Calculated properties

crystal; space group; system; method; remark; result; experiment
Mo2Ta2S5Te3; P3m1; -; rVV10; doubtful; "electronic DOS in a window of about ±0.4 eV centered on the Fermi energy 0.448 states/eV per atom; spin polarization P close to the Fermi level -1.99 %"; -
YSc3Pd8Cu4; No. 71; ε_[001] = +1.5%, uniaxial; WC; -; electronic DOS in a window of about ±0.4 eV centered on the Fermi energy 0.323 states/eV per atom; -
V2SSe3; No. 31; +3% (001) biaxial strain, out-of-plane dimension fixed; rev-vdW-DF2; doubtful: the average over energy may be far from the value at the Fermi level itself, and can even change the other way; electronic DOS in a window of about ±0.4 eV centered on the Fermi energy 0.696 states/eV per atom; -
HfMoW2O10; No. 8; -; r2SCAN; -; "electronic DOS in a window of about ±0.4 eV centered on the Fermi energy 0.164 states/eV per atom; spin polarization P close to the Fermi level 11.78 %; highest spin moment of any atom 0.881 Bohr magnetons"; -
Sc2CrNi9; No. 123; lattice fixed to that of Sc2CrPt9; vdW-DF2; -; "electronic DOS in a window of about ±0.4 eV centered on the Fermi energy 1.438 states/eV per atom; spin polarization P close to the Fermi level 34.95 %; highest spin moment of any atom 2.746 Bohr magnetons"; -
CGe14Si; No. 156; -; GFN1-xTB (tight binding); -; electronic DOS in a window of about ±0.4 eV centered on the Fermi energy 0.140 states/eV per atom; -
W4MoGe3; No. 140; -; optPBE-vdW; -; electronic DOS in a window of about ±0.4 eV centered on the Fermi energy 0.642 states/eV per atom; -
MgPd2Zn; No. 221; -; PBEsol; doubtful: the k-mesh, or the interpolation on it, may be too coarse; electronic DOS in a window of about ±0.4 eV centered on the Fermi energy 0.341 states/eV per atom; -
HfCr6P4; No. 187; -; LDA; -; electronic DOS in a window of about ±0.4 eV centered on the Fermi energy 1.095 states/eV per atom; -
Nb2Mo5W5; No. 13; (001)-plane biaxial strain: +1%; HSE06; -; "electronic DOS in a window of about ±0.4 eV centered on the Fermi energy 0.374 states/eV per atom; strain energy 5.688 meV atom⁻¹; average in-plane normal stress (+ tensile, − compressive) 5.565 GPa"; -
FeO; No. 194; parallel spin configuration; PBEsol; -; "electronic DOS in a window of about ±0.4 eV centered on the Fermi energy 0.638 states/eV per atom; spin polarization P close to the Fermi level -85.15 %; highest spin moment of any atom 3.582 Bohr magnetons"; FeO (Fm-3m): ordered moment 4.03 μB (for Fe, for the composition Fe₀.₉₉O, at 8 K, by neutron diffraction, on a powder)
Zn3Sn3Se5Te; No. 12; -; r2SCAN; -; electronic DOS in a window of about ±0.4 eV centered on the Fermi energy 0.227 states/eV per atom; -